GdFeO3-type BiRhO3: theory against experiment

### Band gap
| source | value | notes |
|---|---|---|
| evGW0 | 1.39 eV | calculated |
| r2SCAN+rVV10 | 0.65 eV | calculated |
| mBEEF | 0.80 eV | calculated |
| GW (G0W0@r2SCAN) | 1.22 eV | calculated |
| G0W0 with spin-orbit coupling | 1.19 eV | calculated |
| HSE | 1.71 eV | calculated |
| OFR2 | 0.44 eV | calculated |
| r²SCAN | 0.64 eV | calculated |
| GGA-PBEsol | 0.32 eV | calculated |
| measured | 1.3 eV | powder, diffuse reflectance |